Ag, (111) face, 4.7 Å slab / PBE (remark: doubtful: it includes the strain energy of another functional's geometry) / surface energy: 0.73 J/m2; vs experiment: Ag (Fm-3m): mean surface energy 1.14 J/m² (crystal-vapour)
monoclinic BiSb₃SeTe₅ (Cm), (010) face, 4.3 Å slab / PBE+D3(BJ) / theoretical smallest direct gap: 1.251 eV
trigonal CaAl₂Si₂ (P3̄m1), biaxially strained by +1% in the (0001) plane / LDA / density of states within about 0.4 eV of the Fermi level: 0.158 states/eV per atom
tetragonal Ag₄TiS₄ (I4̄2m), (100) face, 8.8 Å slab / PBE (remark: doubtful: it includes the strain energy of another functional's geometry) / surface energy: 0.50 J/m2
cubic LaB₆ (Pm3̄m), substitutional Al on the B site, 4.17% Al doping / PBE+D4 (remark: doubtful) / density of states within about 0.4 eV of the Fermi level: 0.140 states/eV per atom
hexagonal HCdOCl (P6₃mc), substitutional Ag on the Cd site, 1/8 substitution / HSE06 / theoretical widest gap near the Fermi level: 2.501 eV / theoretical gap between filled and empty levels: 0.000 eV / net spin moment of the cell: 1 μB / largest spin moment on one atom: 0.396 μB
Ge3C (P63mc), neutral Ge vacancy (next to 1 C), 32-atom cell / PBE+D3 (remark: doubtful) / density of states within about 0.4 eV of the Fermi level: 0.197 states/eV per atom
tetragonal AgAl (I4₁/amd), (001) face, 8.4 Å slab / WC (remark: doubtful) / density of states within about 0.2 eV of the Fermi level: 0.430 states/eV per atom
monoclinic SnGe₂O₆ (C2/c), (001) face, 5.3 Å slab / LAK / theoretical smallest direct gap: 1.968 eV
orthorhombic VW₂Si₆ (Immm), (010) face, 7.8 Å slab / PBEsol / surface energy: 2.64 J/m2
trigonal LiAgI₂O₆ (P3) / PBE+D3(BJ) (remark: doubtful: it includes the strain energy of another functional's geometry) / energy of mixing from LiIO3 and AgIO3 in the P63 structure: 41.05 meV/atom
monoclinic Mn₂P₂As₃BrCl₂ (Cm) / PBE / theoretical band gap: 0.00 eV
alpha-Zr (P63/mmc), neutral Zr vacancy, 36-atom cell, from the pure elements / PBEsol / defect formation energy: 2.12 eV; vs experiment: Zr (β (bcc), Im-3m): vacancy formation energy 1.75 eV
monoclinic Si₄C₃Ge (Cm), (010) face, 6.4 Å slab / PBE / surface energy: 0.94 J/m2
alpha-CaAlF5 (C2/c), Ge substituting for Al, 1 in 4 / PBE / substitution energy: 6.31 eV
ZnTe, (110) face, 17.2 Å slab / PBE / theoretical band gap: 1.64 eV; vs experiment: bulk ZnTe (cubic, F-43m): band gap 2.26 eV (300 K)
monoclinic In₂GaAs₃ (Cc) / LAK (remark: doubtful: it includes the strain energy of another functional's geometry) / energy of formation: -0.44 eV/atom
anatase-type SnO₂, (001) face, 15.6 Å slab / PBE / mean distance to the nearest neighbour: 2.089 Å / distance between the film's outermost nuclei: 14.16 Å / shortest distance between two atoms: 2.080 Å
β-Sn₃N₄ (P6₃/m), (0001) face, 8.6 Å slab / PBEsol / surface energy: 1.72 J/m2
orthorhombic AlB₂P₃ (Cmc2₁), (110) face, 5.2 Å slab / PBE0@PBE / ionization energy: 6.28 eV
rhombohedral Li₈CeO₆ (R3̄), neutral missing O atom, vs. pure elements, 30 atoms/cell / SevenNet-0+D3(BJ) (machine-learned potential) / defect formation energy: 6.20 eV
monoclinic HfVTi₂Si₈ (Cm) / PET-MAD-S 1.6 (machine-learned potential) / shear modulus (Hill average): 99.00 GPa / Young's modulus (Hill average): 238.5 GPa / highest zone-centre vibration of the computed cell: 474.0 cm⁻¹ / energy of mixing from HfTiSi4 and VTiSi4 in the C2/m structure: 7.548 meV/atom
eta-MgZn2 (P63/mmc) / r²SCAN / energy of formation: -0.15 eV/atom; vs experiment: formation enthalpy -32.7 kJ/mol, or -0.113 eV/atom (298 K, tin solution calorimetry)
W2PN3 (Cm) / PET-OMat-S (machine-learned potential) / bulk modulus: 283 GPa
Pb8C6SnGe (F-43m) / PBE / density of states within about 0.4 eV of the Fermi level: 0.316 states/eV per atom / energy of mixing from Pb4C3Ge and Pb4C3Sn in the P-43m structure: 4.347 meV/atom
rhombohedral AlIr (R3̄m), neutral missing Al atom, 32-atom supercell, Al-rich conditions / LDA / defect formation energy: 2.23 eV
monoclinic In₂GaAlAs₄ (Cm), (010) face, 6.3 Å slab / LAK / theoretical smallest direct gap: 1.000 eV
tetragonal ordered Mg₀.₅Zn₀.₅Te (P4̄m2), substitutional Au on the Zn site, 1/8 substitution / PBEsol / lattice constant a: 4.425 Å / lattice constant c: 6.270 Å / mean distance from the doped site to its 4 nearest neighbours: 2.714 Å / change in volume per atom: 0.289 %
trigonal In₂AlP₃ (P3m1), substitutional Hf on the In site (site 1 of 2), 1/8 substitution / HSE06 (remark: doubtful: the run may have ended in a false, metastable or unconverged electronic or spin state) / theoretical widest gap near the Fermi level: 1.884 eV / net spin moment of the cell: 0.000 μB / largest spin moment on one atom: 0.000 μB
trigonal SrMg₂FeH₈ (P3̄m1), substitutional Ga on the Mg site, 1/6 substitution / SevenNet-l3i5 (machine-learned potential) / substitution energy: 1.25 eV
rhombohedral ordered Mg₀.₅Zn₀.₅O (R3m), neutral missing Mg atom, 28-atom supercell / PBE / net spin moment of the cell: 1.999 μB / largest spin moment on one atom: 0.305 μB
hexagonal ordered TiSe₀.₅S₀.₅ (P6̄m2), (112̄0) face, 9.8 Å slab / vdW-DF-cx / density of states within about 0.2 eV of the Fermi level: 0.794 states/eV per atom